Computed values

Crystal	Space group	System	measured	Method	Remark	Volume [Å³/atom]
AlGaIn2P4	P3m1	-	-	r2SCAN	-	23.0
In4PdNi	P4/mmm	-	-	r2SCAN+rVV10	-	20.4
Ga2Zn3Se6	R3	-1% uniaxial deformation along [0001]	-	PBEsol	-	23.2
gamma-H2CdO2	-	(001) biaxial strain, ε = +3%	unstrained H2CdO2 (Cm): volume 9.85 Å³/atom (diffraction)	PBEsol	-	10.0
SrB2PtO6	R-3	+2% biaxial strain in the (11-20) plane	-	r2SCAN	-	11.8
Cu2ZrTe3	C2/m	at 6 GPa	-	r2SCAN	-	22.9
PbSnRh10	C2/m	+2% uniaxial deformation along [100]	-	HSE06	-	14.7
BaTiO3	C2221	-	BaTiO3 (R3m): volume 12.84 Å³/atom (diffraction)	rigid-ion Morse (force field)	doubtful	13.3